At the PBE+D3(BJ) level, TaSnSe4 (space group P-3m1) shows a lattice constant a of 3.585 Å and a lattice constant c of 24.48 Å.
According to DFT (PBEsol), zincblende TiC has a lattice constant a of 4.688 Å, a density of 3.861 g/cm³, a mean distance to the nearest neighbour of 2.030 Å and a shortest distance between two atoms of 2.030 Å. As measured, TiC (cubic, Fm-3m) has a density of 4.93 g/cm³ (293 K).
According to DFT (PBEsol), P substituting for N (next to 3 Hf and 3 Ti) in Hf2Ti2CN3 (space group R-3m) (16.7% P) has a lattice constant a of 3.141 Å, a lattice constant c of 31.44 Å, a mean distance from the doped site to its 6 nearest neighbours of 2.536 Å and a change in volume per atom of 6.223 %.
At the DFT (PBEsol) level, Fe2Co3Ni3 (space group P-4m2) shows a lattice constant a of 3.507 Å and a lattice constant c of 6.881 Å.
At the DFT (PBE) level, Pb substituting for Al (site 2 of 3) in Ga2Al5 (space group R-3m) (20% Pb) shows a lattice constant a of 3.162 Å, a lattice constant c of 48.59 Å, a mean distance from the doped site to its 12 nearest neighbours of 3.253 Å and a change in volume per atom of 17.82 %.
According to r2SCAN+D3(BJ), 2H-SnS2 (space group P-3m1, #164) has a lattice constant a of 3.658 Å and a lattice constant c of 5.943 Å. As measured, it has a = 3.638, c = 5.88 Å (hexagonal).
At the DFT (PBE) level, ordered AlP0.5As0.5 (space group P3m1, #156) shows a lattice constant a of 3.967 Å and a lattice constant c of 6.519 Å.
At the DFT (PBE) level, ordered Hf0.5Zr0.5O2 (space group Pmmn, #59) shows a lattice constant a of 3.612 Å, a lattice constant b of 3.613 Å and a lattice constant c of 10.55 Å.
According to DFT (PBEsol), S substituting for As in CuPt-ordered Ga2AsSb (space group R3m) (1 in 7) has a lattice constant a of 4.194 Å, a lattice constant c of 20.30 Å, a mean distance from the doped site to its 4 nearest neighbours of 2.518 Å and a change in volume per atom of 0.480 %.
According to DFT (PBE), ZrTi2N3 (space group P-3m1, #164) has a lattice constant a of 3.095 Å and a lattice constant c of 7.558 Å.
According to PBE+D3(BJ), HfNbS4 (space group P-3m1, #164) has a lattice constant a of 3.469 Å and a lattice constant c of 11.48 Å.
According to DFT (PBEsol), Cs2LiIrC6N6 (space group Fm-3m, #225) has a lattice constant a of 10.68 Å. As measured, it has a = 10.72 Å (diffraction).